r²SCAN+D3 gives TiOBr (space group Pmmn) (remark: in its own antiferromagnetic order) a magnetization M of 0.0 μB/atom.
B3LYP predicts that rhombohedral PrAlO3 has an isotropic shear modulus of 121 GPa, an isotropic Young's modulus of 300 GPa, an isotropic Poisson ratio ν of 0.241, an elastic constant C11 of 360 GPa, an elastic constant C12 of 124 GPa and an elastic constant C13 of 89.4 GPa.
HSE06+D3 predicts that parawollastonite-type CdSiO3 has a lattice parameter a of 6.925 angstrom, a lattice parameter b of 7.246 angstrom, a c of 14.996 angstrom and a lattice angle β of 94.82 deg. When it is measured, a = 6.946, b = 7.256, c = 15.07 Å (on the paper's own axes).
HSE gives w-InN (remark: of the electrons alone, at long wavelengths) a n of 2.68 and a birefringence of 0.0370. Experimentally, it has a refractive index of 3.12 (near the band-gap wavelength).
HSE06+D3 predicts that CeNi2Al3 (space group P6/mmm) has an atomic volume of 16 Å³/atom.
optB86b-vdW predicts that Na2O2 (space group P-62m) has a formation energy from the elements of -1.2 eV per atom. Experimentally, it has a formation enthalpy of -504.6 kJ/mol (298 K).
vdW-DF-cx gives α-NbO2 a lattice parameter a of 13.665 angstrom and a c of 6.005 angstrom. Experiment gives NbO2 (I41/a) a = 13.7, c = 5.987 Å (low-temperature tetragonal, 298 K).
GGA-PBE predicts that chalcopyrite AgAlS2 (space group I-42d) has an atomic volume of 22 Å³/atom. In the lab, it shows a volume of 20.80 Å³/atom (diffraction).
r²SCAN predicts that Tl (space group P63/mmc) has a lattice parameter a of 3.540 angstrom and a c of 5.548 angstrom. As measured, it has a = 3.46, c = 5.52 Å (hcp, 298 K).
LAK gives CoGa3 (space group P42/mnm) a magnetization M of 0.2 μB/atom.
SCAN gives spinel ZnCr2S4 a spin moment of chromium of 2.70 μ_B.
r²SCAN+D3 predicts that SbF3 (space group Ama2) has a formation energy from the elements of -2.5 eV per atom. Measurements on SbF3 (Ama2) find a formation enthalpy of -915.5 kJ/mol (orthorhombic, 298 K).
MS2 gives berthierite (FeSb2S4) a formation energy from the elements of -0.3 eV per atom. Experimentally, it has a formation enthalpy of -256.2 kJ/mol (298.15 K, critical compilation of equilibrium and calorimetric data).
GGA-PBEsol gives Mo (space group Im-3m) an isotropic shear modulus of 127 GPa, an isotropic Young's modulus of 331 GPa, an isotropic Poisson ratio ν of 0.304, an elastic constant C11 of 500 GPa, an elastic constant C12 of 173 GPa and an elastic constant C13 of 173 GPa. In the lab, it shows a shear modulus of 119.49 GPa (298 K), a Young's modulus of 320 GPa (bcc), a Poisson's ratio of 0.31 (293 K), a C11 of 460 GPa (bcc) and a C12 of 172.4 GPa (bcc, single crystal, 298 K).
vdW-DF2 gives C15 LaPt2 (space group Fd-3m) a lattice parameter a of 8.133 angstrom. Experiment gives it a = 7.755 Å (diffraction).
GGA-PBEsol predicts that orthorhombic LaInO3 (space group Pnma) has a lattice parameter a of 5.941 angstrom, a lattice parameter b of 8.212 angstrom and a c of 5.698 angstrom. Experiment gives LaInO3 (Pnma) a = 5.941, b = 8.219, c = 5.725 Å (orthorhombic perovskite, single crystal, Pnma setting, on the paper's own axes).
PBE+D3 gives A-type Pr2O3 (space group P-3m1) a formation energy from the elements of -3.3 eV per atom. As measured, it has a formation enthalpy of -432.5 kcal/mol (hexagonal, 298 K).
optB88-vdW predicts that Fe2P-type Pt2Ge (space group P-62m) has an atomic volume of 16 Å³/atom.
GGA-PBE predicts that orthorhombic LaGaO3 has a lattice parameter a of 5.586 angstrom, a lattice parameter b of 7.879 angstrom and a c of 5.560 angstrom. In experiments on it, a = 5.493 Å (powder XRD, on the paper's own axes).
optB88-vdW predicts that dimorphite (As4S3) (space group Pnma) has a lattice parameter a of 9.081 angstrom, a lattice parameter b of 8.016 angstrom and a c of 10.301 angstrom. Experimentally, it has a = 11.21, b = 9.9, c = 6.58 Å (diffraction, on the paper's own axes).
rVV10 gives CuFeSe2 (space group P-42m) a calculated direct gap E_g^dir of 0.47 eV.
r²SCAN with its own U and V predicts that ZrNiSn half-Heusler (with r2SCAN cell and atomic positions) (remark: with U alone) has a calculated bandgap of 0.5 eV. In experiments on it, the band gap is 0.66 eV (half-Heusler, single crystal, ARPES).
MS2 gives cubic AlSb an isotropic shear modulus of 32.1 GPa, an isotropic Young's modulus of 80.6 GPa, an isotropic Poisson ratio ν of 0.257, an elastic constant C11 of 85.4 GPa, an elastic constant C12 of 40.4 GPa and an elastic constant C13 of 40.4 GPa. When AlSb (F-43m) is measured, the shear modulus is 33 GPa (polycrystal, 298 K), the Young's modulus is 83 GPa (polycrystal, 298 K), the Poisson's ratio is 0.268 (isotropic average of measured elastic constants), the C11 is 87.69 GPa (zinc blende, 300 K) and the C12 is 44.3 GPa (cubic ZnS structure).
PBE+D3 predicts that IrSn2 (space group Fm-3m) has a formation energy from the elements of -0.3 eV per atom.